Calculated properties

| Formula | Space group | Case | observed | Method | Volume [Å³/atom] |
|---|---|---|---|---|---|
| YScSe2 | R-3m, No. 166 | - | - | r²SCAN | 22.1 |
| In2Ga2PSbAsN | Pm | - | - | HSE06 | 22.7 |
| AuPt2Sn | P4/mmm, No. 123 | - | - | PBEsol | 16.7 |
| Li3N | Pm-3m, No. 221 | uniaxial strain ε = +1.5% along [001] | unstrained Li3N (P6/mmm): volume 11.36 Å³/atom (diffraction) | PET-MAD-S 1.6+D3(BJ) (machine-learned potential) | 14.3 |
| LaPdGaN | P4/nmm, No. 129 | - | - | optB88-vdW | 18.0 |
| Ta3C2As | P63/mmc, No. 194 | - | - | HSE06 | 12.9 |
| HfIr2Ga | I4/mmm, No. 139 | - | - | TM | 15.4 |
| TeS2 | P41212 | - | - | PBEsol | 25.1 |